First-principles data

the Na$_4$WO$_5$ (001) surface [P$\bar{1}$, no. 2] was studied in DFT-r2SCAN, where its surface energy equals 0.6 J/m².

the NiBeP (011) surface [Pnma, no. 62] (spin-restricted) was studied in DFT-r2SCAN, where its work function equals 4.8 eV.

the Nb$_6$RuZn (112) surface [P4/mmm, no. 123] was studied in DFT-r2SCAN, where its work function equals 4.3 eV.

Ba24Sr11ScO36 [Pmm2] was studied in r²SCAN0, where its energy of formation equals -2.8 eV per atom.

Li$_8$Nb$_2$O$_9$ [P$\bar{1}$, no. 2] was studied in DFT-r2SCAN, where its bulk modulus equals 106 GPa.

Ni$_7$Ge [Fm$\bar{3}$m, no. 225] was studied in DFT-r2SCAN, where its spin polarisation of the current, negative for the minority spin equals 23 %, its lowest plasma frequency of any direction equals 3.91 eV, its highest plasma frequency of any direction equals 3.91 eV, its resistivity times mean free path equals 10.6 10⁻¹⁶ Ω m², its resistivity times mean free path, along the best axis equals 10.6 10⁻¹⁶ Ω m² and its resistivity times mean free path, along the worst axis equals 10.6 10⁻¹⁶ Ω m².

Within DFT-r2SCAN, a V$_{Fe}^{×}$ center in Fe$_3$Ni$_2$ [P4/mmm, no. 123] (Fe-rich chemical potentials) is found to have a defect formation energy of 1.9 eV.

La$_3$Zn$_2$Sn$_2$ [Immm, no. 71] was studied in r²SCAN+rVV10, where its net moment equals 0.0 μB per atom.

Within DFT-r2SCAN, the Sr$_{24}$Hf$_5$WO$_{36}$ (010) surface [P$\bar{3}$, no. 147] is found to have a surface energy of 1.0 J/m².

Within derived from a search for surface states (r²SCAN), BeCdGe2P4 [I-4] is found to have a share of the crystal's semilocal gap that the face keeps of 96 %.

lead bromide fluoride (PbBrF) [P4/nmm, no. 129] was studied in HSE06+D3, where its energy of formation equals -1.7 eV per atom.

Within DFT-HSE06, La$_9$Al$_5$Se$_{21}$ [R3, no. 146] is found to have a density of 5.45 g/cm³ and an energy above competing phases of -14 meV/atom.

Within DFT-r2SCAN, the ordered Hg$_{0.25}$Zn$_{0.75}$O (010) surface [Pmn2$_1$, no. 31] is found to have an ionization potential of 5.9 eV.

ErAlGeO$_5$ [Pbam, no. 55] was studied in DFT-HSE06 (remark: 4f levels left out), where its calculated band gap equals 5.9 eV.

cubic GaMo$_4$S$_8$ was studied in DFT-r2SCAN, where its volume equals 18 Å³ per atom. Experimentally, it has a volume of 17.77 Å³/atom (diffraction).

SrGeTeO$_6$ [P312, no. 149] was studied in DFT-HSE06, where its calculated band gap equals 5.2 eV.

the CdGa$_4$P$_4$S (11$\bar{2}$6) surface [R3m, no. 160] was studied in DFT-r2SCAN, where its surface energy equals 0.9 J/m².

Within the study of adsorption in HSE06 (starting from r²SCAN's structures), the Mg$_4$Zr (001) surface [I4/mmm, no. 139] is found to have an adsorption energy of H by HSE06 of 0.20 eV, an adsorption energy of S by HSE06 of -2.43 eV and an adsorption energy of H less that of S by HSE06 of 2.63 eV.

Within r²SCAN+rVV10, CrB-type niobium monoboride is found to have a shear modulus of 213 GPa and a Young's modulus of 509 GPa.

MgCdGe$_2$P$_4$ [I$\bar{4}$, no. 82] was studied in DFT-HSE06, where its net moment equals 0.0 μB per atom.

dicalcium stannate (Ca$_2$SnO$_4$) [Pbam, no. 55] was studied in DFT-HSE06, where its calculated least direct gap equals 4.56 eV. In experiments on it, the band gap is 5.05 eV.

Y$_2$ZnSe [Cmcm, no. 63] was studied in DFT-r2SCAN, where its calculated band gap equals 0.0 eV.

A V$_{Te}^{×}$ center in CsBiZnTe$_3$ [Cmcm, no. 63] (Te-rich chemical potentials) was studied in r²SCAN+rVV10, where its defect formation energy equals 1.7 eV.

Sb$_4$Se$_3$ [R$\bar{3}$m, no. 166] was studied in r²SCAN+D4, where its elongation of the equilibrium shape equals 1, its flatness of the equilibrium shape equals 2.92, its share of the equilibrium shape on its main form of face equals 60 %, its mean surface energy of the equilibrium shape equals 0.25 J/m², its formation energy of a 5 nm particle equals -0.108 eV per atom and its sphericity of the equilibrium shape equals 0.75.

Within r²SCAN, with faces that a learned potential relaxed and DFT didn't, Mg$_2$ScO$_3$ [Immm, no. 71] is found to have a formation energy of a 5 nm particle, from slabs that a learned potential relaxed and DFT didn't of -2.843 eV per atom.

Within r²SCAN+rVV10, InAsSe [Pnma] is found to have a density of 5.55 g/cm³, an energy above competing phases of 42 meV/atom and a cohesive energy of 3.21 eV/atom.

SnGeO4 [I41md] was studied in DFT-HSE06, where its volume equals 11 Å³ per atom.

Pb$_2$Tb$_2$O$_7$ [Fd$\bar{3}$m, no. 227] was studied in DFT-HSE06 (remark: 4f levels left out), where its calculated least direct gap equals 2.32 eV.

Bi$_{16}$Sc$_{15}$SbO$_{48}$ [R3, no. 146] was studied in r²SCANh, where its volume equals 14 Å³ per atom.

ZrFe2P12 [C2/c] was studied in r²SCAN+rVV10, where its volume equals 15 Å³ per atom.

Within DFT-r2SCAN, Sm2Co5B4 [Fmmm] is found to have a volume of 11 Å³ per atom.

Within DFT-r2SCAN, Sr2CuSi2O7 [P-421m] is found to have a net moment of 0.0 μB per atom.